1. monoclinic N2 Ta1 Ti1 in Cm: PBE theoretical band gap 0.00 eV
2. wurtzite AlP in P63mc: PBE theoretical band gap 1.94 eV; vs experiment: AlP (zincblende, F-43m): band gap 2.52 eV (300 K, indirect)
3. tetragonal Na2 Se1 Si1 Zn2 in P4mm, (001)-plane biaxial strain: +3%: HSE06@PBE theoretical band gap 0.75 eV
4. trigonal Cd1 S2 Se2 Zn3 in P3m1: GW (G0W0 from PBE) theoretical band gap 1.50 eV
5. SrSnGe2 in P4/mmm, at 0.5 GPa: PW91 theoretical band gap 0.00 eV
6. Ag2ClF in P4/mmm: r2SCAN theoretical band gap 0.71 eV
7. orthorhombic C1 Si7 in Pmm2: PBEsol theoretical band gap 0.00 eV
8. tetragonal Cu3 S4 Zn1 in P4mm: LDA theoretical band gap 0.00 eV
9. tetragonal Al1 Ga2 N3 in I-4m2: HSE06@PBE theoretical band gap 3.76 eV; vs experiment: Al1 Ga2 N3 (alloy, P63mc): band gap 4.09 eV (film, photoluminescence peak)
10. rhombohedral Al2 O6 Sr1 Zr1 in R32: HSE06@PBE theoretical band gap 5.52 eV
11. tetragonal F2 Sn1 in P41212, +1.6% uniaxial deformation along [100], cell otherwise fixed: HSE06 theoretical band gap 4.29 eV
12. orthorhombic Hf1 O6 Pb2 Sn1 in Pmm2, (001)-plane biaxial strain: +1.2%: HSE06@PBE theoretical band gap 3.51 eV